tetragonal beta-Bi2O3: calculated and measured properties

Density. Calculations give 9.25 g/cm³ with r2SCAN+rVV10, 8.95 g/cm³ with r2SCANh, 8.73 g/cm³ with HSE06, 9.3 g/cm³ with HSEsol, 9.237 g/cm³ with PBEsol, 8.25 g/cm³ with PBE and 8.91 g/cm³ with r2SCAN. Experiment gives 9.17 g/cm³ (β, metastable phase) and 9.14 g/cm³ (β, tetragonal).

Lattice constant a. Calculations give 7.889 Å with HSE06, 7.851 Å with r2SCAN and 7.77 Å with PBEsol. Measurements give 7.739 Å (diffraction), 7.743 Å (β) and 7.741 Å (β).

Bulk modulus. Calculations give 42 GPa with r2SCAN+rVV10, 28.98 GPa with PET-OMat-S+D3(BJ) (machine-learned potential), 35 GPa with r2SCAN and 28.97 GPa with PBEsol. In the lab it is 38 GPa (powder, synchrotron X-ray diffraction in a diamond anvil cell).